CsBiSSe in R3m, no. 160 (-1.6% biaxial strain parallel to (0001)) was studied in r2SCAN (remark: doubtful), where its hole mass (harmonic mean over directions) equals 0.695 m_e.
Within PBEsol, Zr8Cu2GaPd in P422 is found to have an energy of formation of -0.30 eV/atom.
Within Hartree-Fock, TlCrIO6 in C2 (spins up-up-down) is found to have a largest spin moment on one atom of 2.179 μB.
Within r2SCAN, intermetallic YGa$_3$ in Pm$\bar{3}$m, no. 221 (-1% biaxial strain parallel to (001)) is found to have a density of states within about 0.2 eV of the Fermi level of 0.384 states/eV per atom, a mean Fermi velocity of 7.932 10⁵ m/s, an energy relative to the unstrained cell of 2.440 meV/atom and a mean in-plane stress, positive in tension of -1.879 GPa.
MgCu$_2$SiS$_2$Se$_2$ in C2, no. 5 was studied in HSE06, where its mean electron mass equals 0.22 m_e.
ordered Ni$_3$Sn$_{0.25}$Si$_{0.75}$ in P4/mmm, no. 123 was studied in PBEsol (remark: without LO-TO splitting), where its top optical phonon equals 337 cm-1.
vanadium molybdenum chromium nitride (V$_2$MoCrN$_4$) in P$\bar{6}$m2, no. 187 (cell parameters taken from Ta$_2$MoCrN$_4$) was studied in LDA, where its density of states within about 0.2 eV of the Fermi level equals 0.587 states/eV per atom.
Within PBEsol+DMFT, intermetallic CoIr$_3$ in Pm$\bar{3}$m, no. 221 (-1.2% biaxial strain parallel to (001)) is found to have a calculated band gap of 0.00 eV.
aluminum indium sulfide (AlInS$_3$) in R3m, no. 160 was studied in r2SCAN, where its calculated smallest direct gap equals 2.292 eV.
CNAS (Ca$_3$Al$_3$Si$_2$NbO$_{14}$) was studied in MACE-MPA-0 (machine-learned potential), where its bulk modulus equals 101 GPa.
Within non-SCC DFTB+LJ (tight binding), coronene (C$_{24}$H$_{12}$) (pressurized to 4 GPa) is found to have a calculated smallest direct gap of 2.830 eV. Measurements on C24H12 (P21/c) find an optical gap of 2.8 eV (film, 100 nm, electron energy-loss spectroscopy).
intermetallic La$_4$Pb$_3$ in R$\bar{3}$, no. 148 was studied in PBEsol, where its lowest optical phonon at the zone centre (negative if imaginary) equals 34.61 cm⁻¹.
ordered Hf$_{0.75}$Ti$_{0.25}$RhAs in Pm, no. 6 was studied in PBEsol (remark: doubtful: the average over energy may be far from the value at the Fermi level itself, and can even change the other way), where its density of states within about 0.4 eV of the Fermi level equals 0.316 states/eV per atom.
C20H10N2 in P-1 (at 4 GPa) was studied in TASK, where its calculated band gap equals 0.86 eV.
thallium copper selenide (TlCuSe) in P6$_3$/mmc, no. 194 was studied in r2SCAN, where its density equals 8.041 g/cm³, its mean distance to the nearest neighbour equals 2.722 Å, its lattice constant a equals 4.123 Å and its mean distance from the Tl site to its 12 nearest neighbours equals 3.404 Å.
CB4Cl6O in R3m (at 2 GPa) was studied in HSE06+D3, where its change in volume equals -15.98 %.
Ag4Zn2TiGeS8 in C2, no. 5 was studied in SevenNet-0 (machine-learned potential), where its lowest optical phonon at the zone centre (negative if imaginary) equals 35.14 cm⁻¹.
Within HSE06, PbCd2Se3 in P3m1 is found to have a volume of 32.2 Å³/atom.
Bi$_2$CN$_2$O$_2$ in P6$_3$/mmc, no. 194 was studied in HSE06 (remark: doubtful), where its mean electron mass equals 0.73 m_e.
W3MoCu2Co10 in P4/mmm (at 2.5 GPa) was studied in PBEsol, where its density of states within about 0.4 eV of the Fermi level equals 1.004 states/eV per atom and its spin polarisation near the Fermi level equals -10.05 %.
CsPtF6 in R-3m (-3% uniaxial strain along [1-100]) was studied in r2SCAN, where its lattice constant a equals 7.820 Å, its lattice constant c equals 7.929 Å, its density equals 5.171 g/cm³, its mean distance to the nearest neighbour equals 2.041 Å and its mean transverse strain equals 0.708 %.
Within SCAN+rVV10, aluminum selenide (AlSe) in Fm$\bar{3}$m, no. 225 is found to have a density of states within about 0.2 eV of the Fermi level of 0.435 states/eV per atom and a mean Fermi velocity of 8.711 10⁵ m/s.
Within PET-OMAD-S+D3(BJ) (machine-learned potential), C18H10Cl2O2S2 in P-1 (-1.5% uniaxial strain along [100]) is found to have a volume of 10.5 Å³/atom. Measurements on unstrained C18H10Cl2O2S2 (P-1) find a volume of 11.20 Å³/atom (130 K, diffraction).
Within r2SCAN+D3(BJ), CH$_4$N$_2$S in P2$_1$2$_1$2, no. 18 (pressurized to 0.5 GPa) is found to have a lattice constant b of 7.743 Å, a lattice constant c of 5.450 Å, a density of 1.549 g/cm³, a mean distance to the nearest neighbour of 1.140 Å and a mean distance from the S site to its first shell of neighbours of 1.698 Å.
Within HSEsol+SOC, C$_{14}$H$_4$S$_{12}$ in P$\bar{1}$, no. 2 is found to have a calculated smallest direct gap of 1.923 eV.
Within PBEsol, GdPd2Ga3 in P6/mmm (remark: without LO-TO splitting) is found to have a top optical phonon of 273 cm-1.
Within revTPSS, In$_2$Al$_2$NAs$_3$ in Pmm2, no. 25 (+2% [001] uniaxial strain) is found to have a density of states within about 0.2 eV of the Fermi level of 0.033 states/eV per atom.
PtFe2CoNi in P4mm was studied in PBEsol, where its volume equals 11.8 Å³/atom.
molybdenum sulfide (Mo$_2$S$_3$) in P2$_1$/m, no. 11 (+2.25% biaxial strain parallel to (001)) was studied in GFN1-xTB (tight binding) (remark: doubtful: it relaxed to a cell whose proportions differ from the given one's by over 8%), where its density of states within about 0.2 eV of the Fermi level equals 0.280 states/eV per atom, its energy relative to the unstrained cell equals 8.564 meV/atom and its mean in-plane stress, positive in tension equals 3.122 GPa.
Within r2SCAN, niobium germanide (NbGe) in Immm, no. 71 (+1.5% [100] uniaxial strain) is found to have a lattice constant a of 3.479 Å, a lattice constant b of 5.180 Å, a lattice constant c of 7.898 Å, a density of 7.724 g/cm³, a mean distance to the nearest neighbour of 2.583 Å and a shortest distance from Ge to its first shell of neighbours of 2.479 Å.
AgBC$_4$PN$_3$ in R3m, no. 160 (+2.4% [11$\bar{2}$0] uniaxial strain) was studied in PBEsol (remark: doubtful), where its mean electron mass equals 3.12 m_e.
Within LDA, Cs$_6$OSe$_2$ in P$\bar{3}$m1, no. 164 is found to have a calculated band gap of 1.57 eV.